Calculated properties

Task: estimate the r²SCAN+D3(BJ) result for monoclinic GaTe (space group C2/m) (remark: without LO-TO splitting).
Answer: top zone-centre optical mode 286 1/cm
Experimentally, GaTe (C2/m) has a highest zone-centre phonon of 283 cm⁻¹ (monoclinic layered, single crystal, 300 K, micro-Raman).

Q: What does optPBE-vdW give for Ni3Sn (space group P63/mmc)?
A: The volume per atom is 13.2 Å3/atom.
When it is measured, the volume is 12.89 Å³/atom (diffraction).

Q: What does r2SCAN give for orthorhombic RbAuSe (space group Cmcm)?
A: The ρ_calc is 6.065 g/cm3, the mean nearest-neighbour distance is 2.781 Å, the a-axis lattice constant is 6.842 Å, the b-axis lattice constant is 8.389 Å, the cell parameter along the c axis is 6.896 Å and the average of the 13 shortest interatomic distances from the Rb site is 3.784 Å.
In experiments on RbAuSe (Cmcm), a = 6.782, b = 8.332, c = 6.744 Å (diffraction, on the paper's own axes).

Q: What does PBEsol give for triclinic MgGa2SeSTe2 (space group P1)?
A: The speed of sound (shear waves, polycrystal) is 1.965 km s⁻¹ and the elastic Debye temperature θ_D is 216.3 K.